First-principles data

Sn3Si4Ge7 in Imm2, Si_Sn (q = 0) defect (site 1 of 3), cell size N_atoms = 28
functional: DFT-HSE06
calculated largest eigenvalue gap in the neighborhood of the Fermi level: 0.673 eV
calculated gap between the highest occupied and lowest unoccupied levels: 0.673 eV

PbSn3S4 in Pm, neutral Pb interstitial, 32-atom cell
functional: rVV10
calculated largest eigenvalue gap in the neighborhood of the Fermi level: 0.698 eV
calculated gap between the highest occupied and lowest unoccupied levels: 0.000 eV

pyrite-type tin dioxide, Ni_Sn defect, 1 of 16 replaced
functional: DFT-PBEsol
calculated largest eigenvalue gap in the neighborhood of the Fermi level: 0.972 eV
calculated gap between the highest occupied and lowest unoccupied levels: 0.972 eV
observed: undoped SnO2 (P42/mnm): band gap = 3.6 eV (300 K, optical)

cesium rubidium silver antimonide CsRbAgSb in P2$_1$/m, K substitutional on Rb, 1 of 8 replaced
functional: DD-r²SCANH
calculated largest eigenvalue gap in the neighborhood of the Fermi level: 2.106 eV
calculated gap between the highest occupied and lowest unoccupied levels: 2.106 eV

CrCa2PO7 in Cm, V_O (q = 0) defect (site 2 of 5), cell size N_atoms = 33
functional: HISS
remark: doubtful
calculated largest eigenvalue gap in the neighborhood of the Fermi level: 3.163 eV

SnLa2SrO6 in R-3, Ba_Sr defect, 1 of 4 replaced
functional: r²SCAN+SOC
calculated largest eigenvalue gap in the neighborhood of the Fermi level: 4.234 eV
calculated gap between the highest occupied and lowest unoccupied levels: 4.234 eV

CaCs2Cl2I2 in I4/mmm, Br_I defect, 1 of 10 replaced
functional: DFT-PBEsol
calculated largest eigenvalue gap in the neighborhood of the Fermi level: 4.357 eV
calculated gap between the highest occupied and lowest unoccupied levels: 4.357 eV

CsTaI6 in C2/c
functional: DD-RSH-CAM
calculated largest eigenvalue gap in the neighborhood of the Fermi level: 2.152 eV
calculated gap between the highest occupied and lowest unoccupied levels: 2.152 eV